Simulation summary

LiSbS₂ (C2/c) | HSE06 | theoretical electronic band gap: 0.63 eV
GeS₂ (Ibam) | r²SCAN+rVV10 | theoretical electronic band gap: 2.17 eV [experiment: GeS2 (phase not stated): band gap 3.4 eV]
Lu6WO12 (R-3) | HSE06 | theoretical electronic band gap: 4.34 eV
KBiOSe (P4/nmm) | HSE06 | theoretical electronic band gap: 1.31 eV
TlSbS₂ (R3) | HSE06 | theoretical electronic band gap: 1.35 eV [experiment: TlSbS2 (P-1): band gap 1.56 eV (300 K, indirect, reflectivity)]
Ba₂AsI (R-3m) | DD-r²SCANH with spin-orbit coupling | theoretical electronic band gap: 2.25 eV
Zn3O2Se (Cmc21) | HSE06 | theoretical electronic band gap: 2.14 eV
MgPtSi (P2₁3) | r²SCAN | theoretical electronic band gap: 0.00 eV [experiment: MgPtSi (phase not stated): band gap 0 eV (a metal, no gap)]
SrAlSiH (P-3m1) | HSE06+D3 | theoretical electronic band gap: 0.60 eV [experiment: SrAlSiH (P3m1): band gap 0.63 eV (powder, optical absorption)]
Ba₂SrMoO₆ (Fm-3m) | HSE06 | theoretical electronic band gap: 3.53 eV
Bi₂BrF₅ (Pm) | HSE06 | theoretical electronic band gap: 4.87 eV
SnP₂S₆ (C2) | r²SCAN+rVV10 | theoretical electronic band gap: 1.44 eV [experiment: SnP2S6 (layered rhombohedral R3): band gap 2.3 eV (single crystal, UV-Vis-NIR transmission)]
SrCa₂CdO₄ (Cmmm) | HSE06 | theoretical electronic band gap: 4.04 eV
MgSnP₂ (I-42d), start: r²SCAN | GW (G₀W₀@r²SCAN) | theoretical electronic band gap: 2.31 eV
La4Bi2S9 (Pnma) | HSE06 | theoretical electronic band gap: 1.70 eV
AgBiCdSe3 (P3m1) | r²SCAN+rVV10 | theoretical electronic band gap: 0.48 eV
SrNpN3 (I4/mcm), no spin | r²SCAN | theoretical electronic band gap: 0.60 eV
YAl₃C₃ (P6₃/mmc) | DD-r²SCANH with spin-orbit coupling | theoretical electronic band gap: 0.68 eV
Bi₂InSe₄I (R3m) | HSE06 | theoretical electronic band gap: 1.33 eV
Al₄Sb₂O₉ (Pbam) | HSE06 | theoretical electronic band gap: 4.12 eV
Li2BeH4 (Fd-3m) | HSE06 | theoretical electronic band gap: 5.01 eV
K₂Zn₂AlAs₃ (Pm) | HSE06 | theoretical electronic band gap: 1.26 eV
BaAuP (P2₁3) | HSE06 | theoretical electronic band gap: 1.08 eV
Si3P2 (C2/m) | HSE06 | theoretical electronic band gap: 0.57 eV
LiYAg₂P₂ (P-3m1) | HSE06 | theoretical electronic band gap: 0.39 eV
ordered W₀.₅Mo₀.₅Se₂ (P-6m2) | HSE06 | theoretical electronic band gap: 1.68 eV [experiment: W0.5Mo0.5Se2 (monolayer, P63/mmc): optical gap 1.57 eV (monolayer, 300 K, photoluminescence)]
rhombohedral Cr2S3 (R-3) | HSE06 | theoretical electronic band gap: 1.34 eV [experiment: band gap 0.98 eV (powder, UV-Vis absorption)]
BeHI (Pna2₁) | G0W0 with spin-orbit coupling | theoretical electronic band gap: 5.81 eV
PdCdSb (F-43m) | r²SCAN+rVV10 | theoretical electronic band gap: 0.00 eV
LiMgPS₄ (I-4) | r²SCAN | theoretical electronic band gap: 3.10 eV
CsReCl₄ (P4/mmm) | HSE06 | theoretical electronic band gap: 2.75 eV
MgF2 (P-31m) | HSE06 | theoretical electronic band gap: 9.47 eV [experiment: MgF2 (P42/mnm): band gap 12.4 eV (reflectance)]